Calculated properties

| formula | symmetry | system | theory | remark | result | measured |
|---|---|---|---|---|---|---|
| TlTbF₄ | P3m1, no. 156 | - | DD-r2SCANH | 4f levels left out | smallest vertical gap relative to the band gap Eg, both from DD-r2SCANH 0.21 eV | - |
| Ag2BeGeSe4 | I-4 | carriers: electrons | PBEsol, with HSE06's band energies | - | electron mobility μe along the most favorable axis, from full electron–phonon matrix elements 900 cm² V⁻¹ s⁻¹; electron mobility perpendicular to the c axis in a tetragonal, trigonal or hexagonal crystal 790 cm² V⁻¹ s⁻¹; electron mobility along [001] (tetragonal) or [0001] (trigonal or hexagonal) 900 cm² V⁻¹ s⁻¹; weighted electron mobility μ(m*_DOS/me)^(3/2) 52 cm² V⁻¹ s⁻¹; electron transport lifetime τtr 81 fs; magnitude of the Seebeck coefficient at an electron concentration of 10¹⁸ cm⁻³ in that model 240 μV K⁻¹ | - |
| HfPdGe | F4̄3m, no. 216 | (100)-oriented surface | DFT (r2SCAN) | - | E_vac − EF 3.78 eV | - |
| TiPt₄Zn₂Al | P4/mmm, no. 123 | (001)-oriented surface | DFT-PBEsol | - | E_vac − EF 4.24 eV | - |
| Y₂GeO₅ | C2/c, no. 15 | - | hybrid DFT (HSE06) | - | volume 14.2 Å³ per atom | volume 14.09 Å³/atom (300 K, diffraction) |
| CaSn4Te5 | Imm2 | (101) surface | r2SCAN+rVV10 | - | surface energy σ 0.37 J/m² | - |
| WOBr₄ | I4, no. 79 | (130)-oriented surface | DFT (r2SCAN) | - | surface energy σ 0.05 J/m² | - |
| Ni(BrO₃)₂ | Pa3̄, no. 205 | temperature: 300 | Boltzmann equation in the hybrid HSE06 | without scattering by spins | Tr(κph)/3 at room temperature at the HSE06 level 1.78 W m⁻¹ K⁻¹; min. principal κL (300 K, BTE, HSE06) 1.78 W m⁻¹ K⁻¹; κph anisotropy ratio (max/min, 300 K, HSE06-BTE) 1.00 | - |